Simulation summary

crystal	space group	case	observed	theory	remark	valence band maximum below the vacuum level [eV]
Lu2O3	R-3c	(0001) surface, 7.4 Å film	-	HISS	-	5.25
Zn2CdTe3 (100) surface	Cmc2_1	thickness t = 6.6 Å	-	HSEsol	-	6.13
elpasolite CrNaK2F6 (110) surface	-	thickness t = 11.7 Å	-	r²SCAN	-	5.33
Cd2MgS3 (010) surface	Cmc2_1	thickness t = 10.6 Å	-	r²SCAN	-	6.38
Al2Ga3InN6 (10-10) surface	P31m	thickness t = 4.8 Å	-	r²SCAN	-	5.84
BiSbSe2Te	R3m	sheet, 1 layer	-	HSE06@PBE	-	5.86
InAt3	C2/m	two-dimensional crystal, 2 layers thick	-	r²SCAN+D3(BJ)	-	6.00
strontium tellurate (001) surface	P2/c	thickness t = 10.6 Å	-	PBEsol+D3(BJ)	-	6.07
C3NH5Br	-	I substituting for Br in a sheet, 16.7% I	-	TASK	doubtful	6.80
ZnYAsO (11-20) surface	R-3m	thickness t = 7.8 Å	-	HISS	-	4.67
CuLaBaS3 (010) surface	P2_1/m	thickness t = 8.1 Å	-	HSE12s	-	4.97
AgSbGa2S5	-	two-dimensional crystal	-	HSE	doubtful	4.17
Hf2TiSe6	-	neutral Hf-on-Ti antisite in a sheet, 36-atom cell	-	HSE	-	5.97
magnesium cyanamide (10-10) surface	R-3m	thickness t = 4.7 Å	-	r²SCAN+rVV10	-	3.82
Ga2SeS	R3m	two-dimensional crystal, 3 layers thick	-	vdW-DF-C09	doubtful	5.30
PtHf2Se4Te2	Cm	two-dimensional crystal, 1 layer thick	-	rVV10	doubtful	4.90
Cs2GeF2Cl4 (100) surface	I4/mmm	thickness t = 14.0 Å	-	r²SCAN	-	6.99
AgBGeO4 (100) surface	I-4	thickness t = 4.9 Å	-	HSE	-	6.47
CsInVCl6	P312	(11-20) surface, 13.0 Å film	-	r²SCAN	not the ground state	4.86
NiMoSrP2 (100) surface	I-4m2	thickness t = 3.9 Å	-	HSE	-	4.26
CdTe	Pnma	(001) surface, 15.3 Å film	CdTe (F-43m): ionisation energy = 5.8 eV	HSE	-	5.73
tin dioxide (001) surface	Fd-3m	thickness t = 9.0 Å	SnO2 (rutile, P42/mnm): ionisation energy = 8.5 eV	r²SCAN	-	6.52
InAlCl6	-	Se substituting for Cl in a sheet, 1 in 24	-	HSE	doubtful	8.03
WGaInO6 (100) surface	P-42_1m	thickness t = 9.4 Å	-	vdW-DF-cx	-	7.51